Calculated properties

monoclinic HfIr2NiSi4 (Pm, no. 6) by DFT-PBE → lattice constant a 5.007 angstrom, lattice parameter b 3.760 angstrom, c lattice constant 6.371 angstrom, density ρ 10.32 g/cm³, avg. NN distance r_NN 2.389 angstrom, conventional unit-cell parameter β 99.92 degrees
rhombohedral Nb4Se3 (R-3m, no. 166) by GFN1-xTB (tight binding) (remark: without LO-TO splitting) → ω_max(Γ) 288 cm⁻¹
Ge3Si5 (P3m1), -1.5% biaxial strain in the (0001) plane, other dimensions held by DFT-PBEsol → E_strain 6.825 meV/atom, average in-plane stress (tensile positive) -3.546 GPa
AgF2, 2D sheet by DFT (r2SCAN) → DOS within ~0.4 eV of E_F 0.637 states/eV per atom
tetragonal YRh2Ge2 (I4/mmm, no. 139) by MACE-MPA-0 (machine-learned potential) → average volume per atom 17.8 A^3/atom [experiment: volume = 17.18 Å³/atom (diffraction)]
Li6Hf2O7 (C2/c) by HSE06@PBE → calculated energy gap 5.94 eV
monoclinic Ru2Ni2CuAl5 (P2/m, no. 10), -2.4% uniaxial strain along [001] by DFT-PBEsol (remark: doubtful) → uniaxial stress σ (positive in tension) -4.803 GPa
Cs2AgInCl6 (P4/mmm), on the lattice of Cs2AgGaCl6 by DFT-PBEsol → calculated energy gap 0.00 eV
hexagonal TaVN2 (P-6, no. 174), at 3 GPa by DFT-PBE → DOS within ~0.4 eV of E_F 0.241 states/eV per atom
hexagonal AuAg (P-6m2, no. 187) by LAK → Fermi velocity averaged over the Fermi surface 13.62 10⁵ m/s
Pb3ZrTi2O9 (P4mm), -1% uniaxial strain along [001] by DFT (LDA) → average volume per atom 12.7 A^3/atom
Bi3InS3Se3 (R3m), +1% biaxial strain in the (001) plane by DFT (LDA) → calculated energy gap 0.34 eV